Within DFT-LDA, SiSn (P6₃mc) (+2% biaxial strain in the (0001) plane) is found to have a mean atomic volume of 28 Å3/atom.

C4BiSbO6 (Cm) was studied in MACE-MPA-0+D3(BJ) (machine-learned potential), where its mean atomic volume equals 15 Å3/atom.

Within DFT (PBEsol), KScIn₂Br₆ (R3) is found to have a mean atomic volume of 35 Å3/atom.

Ca₂Rh₃Li (R3̄m) was studied in DFT (PBEsol), where its mean atomic volume equals 17 Å3/atom.

ZrTi₂GeO₈ (Pmmm) was studied in DFT (PBEsol), where its mean atomic volume equals 11 Å3/atom.

YNi₂Zn₄ (I4/mmm) was studied in DFT (PBEsol), where its mean atomic volume equals 14 Å3/atom.

YWN₃ (Pm) (+1.2% biaxial strain in the (001) plane) was studied in PET-OMat-S (machine-learned potential), where its mean atomic volume equals 16 Å3/atom.

Within DFT-LDA, MgTaNi2 (Fm-3m) is found to have a mean atomic volume of 13 Å3/atom.

cubic Ca2Sn (Fm-3m) was studied in HSE06 hybrid DFT, where its mean atomic volume equals 36 Å3/atom.

Al₅As₂P₃ (R3m) was studied in SG4, where its mean atomic volume equals 21 Å3/atom.

Within r2SCAN0+SOC, InGa₃As₂Sb₂ (R3m) (-3% biaxial strain in the (11-20) plane) is found to have a mean atomic volume of 26 Å3/atom.

Ti₃Pt (Pm3̄n) (+2% biaxial strain in the (111) plane) was studied in DFT-LDA, where its mean atomic volume equals 15 Å3/atom. Experiment gives unstrained Ti3Pt (Pm-3n) a volume of 15.91 Å³/atom (diffraction).

strontium polonide (SrPo) (Fm3̄m) was studied in PET-MAD-S 1.6 (machine-learned potential), where its mean atomic volume equals 40 Å3/atom. When it is measured, the volume is 39.23 Å³/atom (diffraction).

Within DFT (PBEsol), SrCaAu2 (Fm-3m) is found to have a mean atomic volume of 25 Å3/atom.

Within DFT (PBEsol), FrLiZnPo₂ (I4̄m2) is found to have a mean atomic volume of 33 Å3/atom.

Within PET-OMAD-S (machine-learned potential), ReB2-type ruthenium diboride (P6₃/mmc) is found to have a mean atomic volume of 9 Å3/atom. Experiment gives RuB2 (Pmmn) a volume of 8.97 Å³/atom (diffraction).

Within MACE-MPA-0+D3(BJ) (machine-learned potential), CsRbK₂S₂ (P4mm) is found to have a mean atomic volume of 34 Å3/atom.

Within r2SCAN-L, L12 TiPd₃ (+2% biaxial strain in the (001) plane) is found to have a mean atomic volume of 15 Å3/atom. When unstrained TiPd3 (Pm-3m) is measured, the volume is 13.94 Å³/atom (diffraction).

Within r2SCAN+rVV10+SOC, Cs2SrF4 (I4/mmm) (-1% biaxial strain in the (001) plane) is found to have a mean atomic volume of 23 Å3/atom.

Zr₃Si (Pm3̄n) was studied in DFT (PBEsol), where its mean atomic volume equals 19 Å3/atom.

LaCu₂Hg₂ (Fmmm) was studied in HSE06 hybrid DFT, where its mean atomic volume equals 21 Å3/atom.

Within rMS-RPBEl, TiV₂C₂ (C2/m) is found to have a mean atomic volume of 11 Å3/atom.

Within r2SCAN meta-GGA, SrCaS6 (P-4) is found to have a mean atomic volume of 22 Å3/atom.

SrZn2Bi2 (P-3m1) was studied in DFT-LDA, where its mean atomic volume equals 27 Å3/atom.